Relaxed structures from a DFT study of Li on Pb's site in PbTiO3 (P4mm)

They can include metastable forms and reference structures, such as a clean host or a free molecule. Learned potentials proposed many of the starting structures, and made any amorphous part.

A periodic cell (LiO36Pb11Ti12, charge -1), relaxed in r2SCAN with forces of up to 0.10 eV/Å left:
60
Lattice="7.6846 -3.8423 4.4826 3.8423 7.6846 -4.4826 -3.8423 7.6846 4.4826" pbc="T T T"
Li 3.838 7.683 -3.451
O 3.844 5.766 -2.775
Ti 5.758 5.779 -2.364
O 1.97 1.968 -0.596
O 1.91 5.763 -0.609
O 5.786 5.773 -0.603
O 1.921 9.616 -0.607
Pb -0.008 3.79 0.076
Pb 3.841 3.842 0.057
Pb 7.756 3.845 0.082
Pb -0.011 7.689 0.079
Pb 3.847 7.702 0.102
Pb 7.696 7.685 0.078
Pb 3.839 11.535 0.085
Pb 0.001 11.584 0.094
O 5.753 -0.002 1.65
O 3.842 1.924 1.638
O 7.685 1.915 1.646
O 1.922 3.843 1.639
O 5.767 3.844 1.64
O 3.842 5.765 1.642
O 1.913 0 1.697
O -0.002 1.915 1.694
O 9.607 3.843 1.701
O -0.003 5.759 1.651
O 7.689 5.764 1.657
O 1.917 7.686 1.655
O 5.76 7.688 1.659
O -0.002 9.606 1.66
O 3.843 9.599 1.665
O 1.919 11.528 1.668
Ti 1.912 1.915 2.095
Ti 5.763 1.922 2.086
Ti 9.616 1.931 2.112
Ti 1.913 5.756 2.094
Ti 5.769 5.758 2.095
Ti 9.62 5.756 2.114
Ti 1.916 9.612 2.113
Ti 5.773 9.613 2.142
O 5.759 1.933 3.845
O 5.717 -1.861 3.885
O 1.943 1.94 3.857
O -1.866 5.713 3.887
O 1.925 5.744 3.852
O 5.764 5.75 3.853
O 1.924 9.607 3.87
O 5.73 9.559 3.89
Pb 3.836 3.836 4.589
Pb -0.061 7.679 4.567
Pb 3.848 7.679 4.565
O 5.763 0.005 6.141
O 0 5.76 6.14
O 5.759 7.682 6.143
O 3.844 1.915 6.163
O 1.91 3.843 6.167
O 5.771 3.841 6.157
O 3.841 5.767 6.157
Ti 5.765 1.921 6.622
Ti 1.923 5.766 6.618
Ti 5.762 5.759 6.621

A periodic cell (LiO36Pb11Ti12, charge +1), relaxed in r2SCAN with forces of up to 0.25 eV/Å left:
60
Lattice="7.6846 -3.8423 4.4826 3.8423 7.6846 -4.4826 -3.8423 7.6846 4.4826" pbc="T T T"
O 3.839 5.82 -2.849
Ti 5.717 5.71 -2.365
O 1.974 9.592 -0.666
O 2.085 2.019 -0.608
O 1.908 5.76 -0.617
O 5.71 5.756 -0.606
Pb 7.688 3.8 0.035
Pb 3.884 3.867 0.003
Pb -0.023 7.733 0.079
Pb 3.826 7.746 0.06
Pb 7.638 7.726 0.085
Pb -0.039 11.585 0.056
Pb 3.834 11.587 0.085
Li 11.136 3.573 0.451
O 0.64 0.935 1.602
O 9.579 3.888 1.63
O 0.001 5.797 1.606
O 0.01 9.63 1.618
O 5.773 0.022 1.702
O 1.883 0.098 1.695
O 7.7 1.938 1.65
O 3.907 1.954 1.717
O 1.77 3.822 1.732
O 5.786 3.868 1.689
O 3.781 5.719 1.686
O 1.913 7.705 1.672
O 5.71 7.699 1.693
O 3.833 9.639 1.689
O 1.904 11.546 1.677
O 7.617 5.833 1.75
Ti 5.818 1.941 2.141
Ti 9.629 1.952 2.102
Ti 1.884 5.803 2.117
Ti 5.657 5.775 2.146
Ti 9.408 5.751 2.068
Ti 1.919 9.61 2.113
Ti 5.765 9.642 2.138
Ti 2.11 2.06 2.205
O 5.842 1.89 3.907
O -1.846 5.737 3.884
O 1.859 5.818 3.876
O 5.684 5.776 3.906
O 1.886 9.633 3.878
O 5.794 9.683 3.893
O 5.768 -1.905 3.975
O 1.984 1.956 3.97
Pb 7.675 0.107 4.446
Pb 0.031 7.694 4.498
Pb 3.843 7.672 4.592
Pb 3.853 3.903 4.671
O 5.939 -0.077 6.148
O 5.772 7.72 6.131
O 3.87 1.863 6.18
O 5.769 3.85 6.189
O 1.897 3.892 6.191
O 3.832 5.8 6.215
O -0.057 5.882 6.202
Ti 5.783 1.929 6.62
Ti 5.785 5.786 6.633
Ti 1.923 5.793 6.702

A periodic cell (LiO36Pb11Ti12, charge +1), relaxed in r2SCAN with forces of up to 0.16 eV/Å left:
60
Lattice="7.6846 -3.8423 4.4826 3.8423 7.6846 -4.4826 -3.8423 7.6846 4.4826" pbc="T T T"
Li 3.953 7.668 -3.509
O 3.835 5.767 -2.833
Ti 5.753 5.77 -2.392
O 1.921 8.557 -1.464
O 2.02 1.993 -0.574
O 1.931 5.709 -0.636
O 5.753 5.741 -0.627
Pb 7.536 3.833 0.042
Pb 0.15 3.971 0.005
Pb 7.516 7.858 0.01
Pb 3.843 3.863 0.097
Pb 3.878 7.669 0.121
Pb -0.016 11.631 0.068
O 0.027 1.956 1.528
O 7.662 5.814 1.534
Ti 9.631 5.939 1.5
O 1.925 3.893 1.645
O 1.931 7.718 1.647
O 1.921 0.007 1.729
O 5.752 -0.016 1.742
O 3.844 1.935 1.683
O 7.692 1.918 1.695
O 5.785 3.857 1.685
O -0.007 5.78 1.683
O 3.854 5.789 1.701
O 5.769 7.741 1.711
O 0.025 9.603 1.653
O 3.83 9.624 1.702
O 1.918 11.505 1.652
O 9.659 3.884 1.789
Ti 9.61 1.826 2.086
Ti 1.893 1.95 2.062
Ti 5.745 1.933 2.143
Ti 1.924 5.801 2.136
Ti 5.787 5.795 2.127
Ti 1.917 9.615 2.189
Ti 5.756 9.653 2.23
O 1.906 1.969 3.835
O 5.737 1.96 3.901
O -1.881 5.78 3.937
O 1.912 5.766 3.899
O 5.805 5.779 3.882
O 5.749 -1.9 4.025
O 1.937 9.629 3.951
O 5.754 9.611 3.987
Pb 7.616 3.833 4.554
Pb 0.056 3.903 4.6
Pb 3.826 3.87 4.603
Pb -0.063 7.689 4.608
Pb 3.807 7.659 4.587
O 5.778 7.663 6.134
O 5.754 0.051 6.223
O 3.822 1.946 6.192
O 1.898 3.878 6.196
O 5.75 3.865 6.199
O 0.025 5.746 6.176
O 3.827 5.785 6.218
Ti 5.791 5.747 6.649
Ti 5.749 1.986 6.672
Ti 1.945 5.782 6.701

A periodic cell (LiO36Pb11Ti12, charge +1), relaxed in r2SCAN with forces of up to 0.18 eV/Å left:
60
Lattice="7.6846 -3.8423 4.4826 3.8423 7.6846 -4.4826 -3.8423 7.6846 4.4826" pbc="T T T"
Li 3.837 7.687 -3.479
O 3.812 5.782 -2.78
Ti 5.719 5.772 -2.328
O 1.96 1.942 -0.597
O 5.726 5.736 -0.572
O 1.86 9.631 -0.578
O 1.914 5.735 -0.542
Pb 7.725 3.855 0.037
Pb 3.663 11.6 0.026
Pb 0.036 3.743 0.129
Pb 3.81 3.777 0.1
Pb 3.691 7.527 0.088
Pb 0 7.639 0.122
Pb 0.015 11.516 0.106
O 5.779 0.011 1.607
O 7.722 1.916 1.578
O 7.687 5.752 1.636
Ti 5.774 9.457 1.571
O 3.822 9.577 1.611
O 1.881 11.528 1.642
O 3.825 1.888 1.727
O 5.756 3.817 1.662
O 9.61 3.824 1.71
O 0.002 5.718 1.733
O 3.826 5.734 1.711
O 1.904 7.645 1.73
O 5.747 7.647 1.746
O -0.007 9.611 1.657
O 1.906 0.008 1.77
O 0.024 1.887 1.788
O 1.923 3.791 1.766
Ti 5.797 1.925 2.079
Ti 5.775 5.699 2.102
Ti 9.611 5.718 2.14
Ti 1.923 9.582 2.125
Ti 1.902 1.891 2.24
Ti 9.61 1.912 2.176
Ti 1.899 5.709 2.21
O 5.927 10.673 3.072
O 5.77 -1.813 3.845
O 5.846 1.906 3.835
O -1.928 5.679 3.879
O 5.774 5.672 3.866
O 1.912 9.606 3.881
O 1.936 5.703 3.978
O 1.915 1.927 4.065
Pb 4.007 -0.12 4.476
Pb 4.012 3.861 4.501
Pb 3.824 7.636 4.547
Pb -0.149 7.7 4.574
O 3.89 1.842 5.986
O 5.784 -0.041 6.138
O 3.848 5.777 6.096
O 5.756 7.697 6.133
O 5.77 3.827 6.156
O -0.005 5.746 6.177
O 1.971 3.807 6.323
Ti 5.743 1.892 6.603
Ti 5.76 5.759 6.619
Ti 1.93 5.853 6.579

A periodic cell (LiO69Pb22Ti23, charge -1), relaxed in r2SCAN:
115
Lattice="-11.5269 3.8423 0 0 -11.5269 4.4826 -3.8423 7.6846 8.9651" pbc="T T T"
Li -11.526 3.844 1.061
O -3.837 -1.923 1.69
O -9.601 0.003 1.694
O -5.757 0.004 1.69
O -1.909 0.002 1.727
O -11.523 1.933 1.733
O -7.682 1.921 1.689
O -3.839 1.928 1.689
O -9.614 3.844 1.727
Ti -9.608 -1.915 2.14
Ti -5.756 -1.911 2.133
Ti -1.905 -1.907 2.145
Ti -9.613 1.936 2.147
Ti -5.759 1.925 2.133
Ti -1.906 1.913 2.143
O -5.766 -5.757 3.895
O -1.916 -5.761 3.895
O -9.577 -5.734 3.923
O -9.606 -1.916 3.897
O -5.753 -1.91 3.892
O -1.925 -1.922 3.909
O -9.597 1.921 3.911
O -5.76 1.922 3.895
O -1.92 1.924 3.908
O -9.601 5.767 3.907
Pb -7.756 -7.683 4.603
Pb -3.842 -7.693 4.588
Pb -11.53 -3.915 4.597
Pb -7.694 -3.847 4.585
Pb -3.84 -3.839 4.588
Pb -11.525 -0.006 4.587
Pb -7.682 0.006 4.589
Pb -3.835 0.008 4.585
Pb -11.523 3.849 4.614
Pb -7.68 3.852 4.592
Pb -3.838 3.854 4.595
O -5.763 -7.682 6.17
O -1.92 -7.684 6.171
O -11.527 -5.772 6.209
O -7.684 -5.756 6.17
O -3.839 -5.758 6.162
O -9.603 -3.841 6.167
O -5.76 -3.838 6.163
O -1.919 -3.84 6.161
O -11.526 -1.919 6.165
O -7.684 -1.915 6.166
O -3.84 -1.918 6.164
O -9.605 0.001 6.163
O -5.759 0.004 6.166
O -11.526 1.923 6.168
O -7.683 1.922 6.17
O -3.839 1.926 6.17
O -13.445 3.845 6.173
O -9.604 3.843 6.173
O -5.76 3.844 6.171
O -11.524 5.765 6.175
O -7.681 5.763 6.176
O -13.447 7.689 6.175
Ti -9.616 -5.773 6.625
Ti -5.763 -5.764 6.609
Ti -1.916 -5.766 6.613
Ti -9.61 -1.925 6.616
Ti -5.763 -1.919 6.615
Ti -1.921 -1.921 6.62
Ti -9.603 1.919 6.623
Ti -5.759 1.927 6.626
Ti -13.447 5.771 6.63
Ti -9.598 5.766 6.634
Ti -5.75 5.773 6.658
O -5.764 -5.764 8.369
O -13.445 -1.922 8.372
O -9.61 -1.928 8.375
O -5.761 -1.922 8.373
O -13.448 1.917 8.376
O -9.608 1.916 8.379
O -5.764 1.923 8.382
O -5.788 5.734 8.405
O -13.444 5.766 8.385
O -9.598 5.759 8.387
O -13.414 9.579 8.404
Pb -11.529 -3.839 9.078
Pb -7.679 -3.847 9.079
Pb -3.843 -3.841 9.098
Pb -11.536 -0.001 9.082
Pb -7.68 -0.006 9.082
Pb -3.84 0.004 9.083
Pb -11.531 3.84 9.086
Pb -7.672 3.852 9.076
Pb -3.837 3.92 9.088
Pb -11.524 7.698 9.078
Pb -7.606 7.688 9.087
O -3.84 -5.769 10.663
O -9.603 -3.843 10.656
O -5.77 -3.844 10.663
O -11.527 -1.919 10.655
O -7.683 -1.919 10.655
O -3.842 -1.913 10.661
O -13.439 0.002 10.663
O -9.606 0 10.652
O -5.759 -0.002 10.652
O -11.529 1.922 10.656
O -7.683 1.917 10.653
O -3.84 1.923 10.653
O -13.448 3.842 10.655
O -9.606 3.844 10.654
O -5.762 3.844 10.657
O -11.525 5.763 10.654
Ti -13.453 -1.911 11.141
Ti -9.604 -1.921 11.112
Ti -5.754 -1.929 11.137
Ti -13.457 1.915 11.142
Ti -9.606 1.924 11.106
Ti -5.757 1.924 11.103
O -9.605 -1.921 12.866
O -5.793 -1.892 12.884

A periodic cell (LiO36Pb11Ti12, charge -1), relaxed in HSE06:
60
Lattice="7.6846 -3.8423 4.4826 3.8423 7.6846 -4.4826 -3.8423 7.6846 4.4826" pbc="T T T"
Li 3.839 7.682 -3.402
O 3.843 5.767 -2.781
Ti 5.754 5.783 -2.358
O 1.957 1.954 -0.631
O 1.91 5.758 -0.641
O 5.785 5.77 -0.637
O 1.921 9.615 -0.64
Pb -0.009 3.779 0.114
Pb 3.84 3.84 0.094
Pb 7.76 3.845 0.116
Pb -0.006 7.689 0.113
Pb 3.848 7.697 0.136
Pb 7.695 7.683 0.108
Pb 3.835 11.538 0.114
Pb -0.002 11.593 0.125
O 5.756 -0.002 1.648
O 3.841 1.923 1.635
O 7.685 1.915 1.644
O 1.921 3.842 1.637
O 5.769 3.844 1.639
O -0.004 5.759 1.648
O 3.843 5.764 1.642
O 1.914 0 1.691
O -0.001 1.913 1.691
O 9.61 3.844 1.694
O 7.69 5.765 1.65
O 1.919 7.686 1.651
O 5.761 7.688 1.655
O -0.003 9.607 1.657
O 3.843 9.6 1.661
O 1.919 11.529 1.662
Ti 1.909 1.911 2.106
Ti 5.762 1.923 2.096
Ti 9.619 1.936 2.121
Ti 1.913 5.755 2.102
Ti 5.771 5.758 2.104
Ti 9.623 5.754 2.121
Ti 1.915 9.612 2.119
Ti 5.776 9.616 2.15
O 1.939 1.939 3.827
O 5.761 1.929 3.815
O 1.923 5.743 3.819
O 5.765 5.752 3.821
O 1.921 9.607 3.836
O 5.73 -1.878 3.851
O -1.88 5.728 3.854
O 5.742 9.574 3.857
Pb 3.837 3.838 4.616
Pb -0.065 7.679 4.602
Pb 3.847 7.685 4.596
O 5.761 0.004 6.136
O 5.771 3.843 6.148
O 0 5.759 6.135
O 5.758 7.684 6.137
O 3.844 1.919 6.154
O 1.913 3.843 6.157
O 3.841 5.767 6.15
Ti 5.762 1.923 6.628
Ti 1.925 5.766 6.625
Ti 5.76 5.76 6.627

A periodic cell (LiO36Pb11Ti12, net moment 1 μB), relaxed in HSE06:
60
Lattice="7.6846 -3.8423 4.4826 3.8423 7.6846 -4.4826 -3.8423 7.6846 4.4826" pbc="T T T"
Li 3.838 7.688 -3.393
O 3.845 5.766 -2.78
Ti 5.753 5.781 -2.35
O 1.971 1.991 -0.633
O 1.915 5.716 -0.632
O 5.795 5.757 -0.627
O 1.93 9.659 -0.63
Pb -0.002 3.777 0.135
Pb 3.847 3.83 0.115
Pb 7.766 3.844 0.133
Pb -0.011 7.689 0.12
Pb 3.836 7.697 0.147
Pb 7.689 7.676 0.134
Pb 3.844 11.541 0.142
Pb 0.001 11.596 0.145
O 5.747 -0.001 1.634
O 3.84 1.925 1.638
O 7.685 1.908 1.645
O 1.921 3.839 1.644
O -0.002 5.748 1.639
O 3.842 5.763 1.645
O 5.754 7.688 1.645
O -0.001 9.617 1.645
O 1.914 0.002 1.704
O 0.001 1.914 1.691
O 5.773 3.843 1.668
O 9.607 3.844 1.725
O 7.69 5.772 1.654
O 1.915 7.685 1.658
O 3.843 9.603 1.656
O 1.924 11.534 1.662
Ti 1.908 1.912 2.118
Ti 5.762 1.916 2.106
Ti 9.62 1.931 2.128
Ti 1.913 5.753 2.107
Ti 5.768 5.76 2.114
Ti 9.624 5.758 2.13
Ti 1.914 9.616 2.117
Ti 5.774 9.612 2.148
O 5.76 1.892 3.826
O 1.939 1.951 3.843
O 1.916 5.728 3.826
O 5.764 5.781 3.833
O 1.922 9.623 3.835
O 5.72 -1.843 3.854
O -1.865 5.692 3.853
O 5.733 9.547 3.858
Pb 3.837 3.84 4.627
Pb -0.082 7.683 4.612
Pb 3.841 7.693 4.61
O 5.759 0.002 6.122
O 0 5.76 6.128
O 5.757 7.686 6.119
O 3.845 1.913 6.156
O 1.917 3.846 6.175
O 5.779 3.843 6.165
O 3.841 5.771 6.15
Ti 5.765 1.919 6.623
Ti 1.925 5.775 6.625
Ti 5.762 5.769 6.622

A periodic cell (LiO36Pb11Ti12, charge +1), relaxed in HSE06 with forces of up to 0.19 eV/Å left:
60
Lattice="7.6846 -3.8423 4.4826 3.8423 7.6846 -4.4826 -3.8423 7.6846 4.4826" pbc="T T T"
Li 3.841 7.687 -3.415
O 3.813 5.78 -2.775
Ti 5.716 5.776 -2.322
O 1.951 1.931 -0.641
O 1.918 5.74 -0.571
O 5.727 5.729 -0.606
O 1.869 9.619 -0.607
Pb 3.647 11.597 0.049
Pb 3.81 3.778 0.141
Pb 7.738 3.856 0.078
Pb 3.689 7.528 0.116
Pb 0.01 11.521 0.15
Pb 0.044 3.736 0.167
Pb 0.005 7.642 0.153
O 5.781 0.015 1.612
O 7.724 1.92 1.586
O 7.689 5.749 1.632
Ti 5.772 9.454 1.565
O 3.825 9.579 1.596
O 1.882 11.528 1.633
O 3.818 1.892 1.731
O 5.756 3.818 1.658
O 9.614 3.825 1.713
O 0.001 5.719 1.73
O 3.826 5.734 1.702
O 1.908 7.645 1.717
O 5.751 7.658 1.743
O -0.005 9.608 1.656
O 1.908 0.012 1.779
O 0.031 1.887 1.801
O 1.924 3.785 1.773
Ti 5.795 1.927 2.089
Ti 5.776 5.7 2.106
Ti 1.923 9.58 2.127
Ti 9.616 1.918 2.184
Ti 1.896 5.708 2.212
Ti 9.618 5.712 2.151
Ti 1.898 1.888 2.262
O 5.925 10.666 3.03
O 5.774 -1.809 3.809
O 5.841 1.907 3.804
O -1.934 5.684 3.836
O 5.776 5.673 3.829
O 1.913 9.614 3.842
O 1.928 5.704 3.937
O 1.915 1.924 4.056
Pb 4.011 -0.118 4.503
Pb 4.019 3.863 4.525
Pb 3.818 7.641 4.585
Pb -0.154 7.709 4.611
O 3.887 1.838 5.968
O 5.786 -0.049 6.128
O 5.766 3.823 6.141
O 3.843 5.778 6.09
O 5.755 7.701 6.134
O -0.007 5.745 6.162
O 1.969 3.796 6.32
Ti 5.744 1.887 6.598
Ti 5.759 5.759 6.616
Ti 1.925 5.861 6.582

A periodic cell (LiO36Pb11Ti12, charge +1), relaxed in DD-RSH-CAM with forces of up to 0.21 eV/Å left:
60
Lattice="7.6846 -3.8423 4.4826 3.8423 7.6846 -4.4826 -3.8423 7.6846 4.4826" pbc="T T T"
Li 3.842 7.685 -3.373
O 3.816 5.778 -2.757
Ti 5.718 5.776 -2.316
O 1.958 1.931 -0.656
O 1.922 5.744 -0.575
O 5.732 5.721 -0.614
O 1.869 9.625 -0.616
Pb 7.742 3.852 0.1
Pb 3.685 7.519 0.13
Pb 3.638 11.605 0.057
Pb 0.049 3.727 0.179
Pb 3.81 3.776 0.159
Pb 0.005 7.64 0.164
Pb 0.008 11.524 0.17
Ti 5.77 9.455 1.54
O 5.782 0.017 1.618
O 7.724 1.92 1.607
O 7.692 5.742 1.634
O 3.825 9.574 1.578
O 1.882 11.528 1.629
O 3.815 1.893 1.734
O 5.757 3.82 1.66
O 9.617 3.824 1.727
O 0 5.718 1.725
O 3.823 5.731 1.7
O 1.907 7.645 1.71
O 5.752 7.661 1.721
O -0.002 9.608 1.653
O 1.91 0.013 1.793
O 0.033 1.888 1.813
O 1.922 3.783 1.781
Ti 5.794 1.928 2.093
Ti 5.776 5.707 2.099
Ti 1.928 9.579 2.121
Ti 9.618 1.918 2.193
Ti 1.894 5.71 2.211
Ti 9.619 5.711 2.156
Ti 1.898 1.888 2.273
O 5.905 10.665 2.983
O 5.764 -1.806 3.788
O 5.833 1.911 3.795
O -1.93 5.673 3.815
O 5.771 5.674 3.81
O 1.92 9.613 3.824
O 1.931 5.718 3.921
O 1.917 1.918 4.054
Pb 4.019 -0.125 4.517
Pb 4.027 3.868 4.533
Pb 3.818 7.647 4.61
Pb -0.161 7.715 4.627
O 3.886 1.838 5.961
O 5.789 -0.053 6.125
O 5.766 3.824 6.136
O 3.843 5.782 6.093
O 5.759 7.701 6.147
O -0.01 5.753 6.156
O 1.957 3.796 6.286
Ti 5.744 1.885 6.588
Ti 5.763 5.76 6.615
Ti 1.921 5.859 6.573

A periodic cell (LiO36Pb11Ti12, charge -1), relaxed in DD-RSH-CAM with forces of up to 0.10 eV/Å left:
60
Lattice="7.6846 -3.8423 4.4826 3.8423 7.6846 -4.4826 -3.8423 7.6846 4.4826" pbc="T T T"
Li 3.839 7.683 -3.377
O 3.843 5.766 -2.777
Ti 5.752 5.783 -2.36
O 1.91 5.758 -0.655
O 5.785 5.769 -0.651
O 1.921 9.615 -0.654
O 1.96 1.957 -0.647
Pb -0.009 3.775 0.131
Pb 3.84 3.84 0.109
Pb 7.764 3.845 0.132
Pb -0.006 7.689 0.129
Pb 7.696 7.682 0.123
Pb 3.834 11.539 0.129
Pb -0.003 11.597 0.142
Pb 3.848 7.697 0.151
O 5.757 -0.001 1.648
O 3.841 1.923 1.635
O 7.686 1.916 1.644
O 1.921 3.842 1.637
O 5.769 3.844 1.639
O -0.003 5.759 1.648
O 3.844 5.765 1.642
O 1.916 0 1.694
O -0.001 1.914 1.695
O 9.609 3.844 1.698
O 7.69 5.765 1.65
O 1.92 7.686 1.652
O 5.762 7.687 1.655
O -0.002 9.608 1.656
O 3.842 9.601 1.66
O 1.92 11.529 1.662
Ti 1.908 1.91 2.104
Ti 5.762 1.923 2.093
Ti 9.62 1.937 2.119
Ti 1.914 5.755 2.099
Ti 5.771 5.757 2.1
Ti 9.624 5.752 2.119
Ti 1.915 9.612 2.117
Ti 5.774 9.614 2.146
O 5.727 -1.875 3.834
O 1.94 1.939 3.813
O 5.76 1.929 3.799
O -1.877 5.724 3.837
O 1.923 5.743 3.803
O 5.765 5.751 3.805
O 1.921 9.607 3.821
O 5.738 9.571 3.84
Pb 3.837 3.838 4.63
Pb -0.069 7.678 4.619
Pb 3.847 7.685 4.613
O 5.761 0.003 6.136
O -0.002 5.759 6.135
O 5.758 7.685 6.137
O 3.844 1.92 6.156
O 1.915 3.843 6.158
O 5.771 3.843 6.151
O 3.841 5.767 6.153
Ti 5.764 1.921 6.624
Ti 1.922 5.767 6.621
Ti 5.762 5.762 6.623

A periodic cell (LiO36Pb11Ti12, net moment 1 μB), relaxed in DD-RSH-CAM:
60
Lattice="7.6846 -3.8423 4.4826 3.8423 7.6846 -4.4826 -3.8423 7.6846 4.4826" pbc="T T T"
Li 3.839 7.688 -3.366
O 3.845 5.765 -2.776
Ti 5.751 5.782 -2.352
O 1.975 1.991 -0.648
O 1.913 5.717 -0.646
O 5.796 5.757 -0.641
O 1.93 9.658 -0.644
Pb 3.845 3.83 0.13
Pb -0.012 7.689 0.138
Pb 7.691 7.675 0.148
Pb -0.002 3.773 0.151
Pb 7.769 3.844 0.151
Pb 3.837 7.696 0.163
Pb 3.842 11.543 0.157
Pb 0 11.601 0.162
O 5.749 0 1.634
O 3.84 1.925 1.637
O 7.685 1.908 1.645
O 1.92 3.839 1.643
O -0.001 5.748 1.638
O 3.842 5.763 1.645
O 5.756 7.687 1.644
O 0 9.618 1.644
O 1.916 0.002 1.708
O 0.001 1.916 1.695
O 5.773 3.842 1.666
O 9.607 3.844 1.728
O 7.691 5.772 1.653
O 1.916 7.685 1.659
O 3.842 9.604 1.654
O 1.923 11.535 1.66
Ti 1.907 1.911 2.116
Ti 5.762 1.917 2.103
Ti 9.62 1.932 2.127
Ti 1.914 5.752 2.104
Ti 5.768 5.759 2.111
Ti 9.625 5.757 2.128
Ti 1.913 9.616 2.115
Ti 5.772 9.611 2.145
O 5.716 -1.842 3.838
O 5.76 1.893 3.811
O 1.939 1.951 3.829
O -1.861 5.691 3.837
O 1.915 5.727 3.811
O 5.765 5.779 3.817
O 5.729 9.546 3.842
O 1.922 9.622 3.82
Pb 3.836 3.841 4.643
Pb -0.084 7.683 4.632
Pb 3.843 7.693 4.625
O 5.759 0 6.121
O -0.001 5.76 6.127
O 5.757 7.687 6.119
O 3.845 1.913 6.156
O 1.917 3.846 6.174
O 5.778 3.843 6.167
O 3.841 5.772 6.151
Ti 5.766 1.917 6.62
Ti 1.923 5.776 6.622
Ti 5.763 5.771 6.618
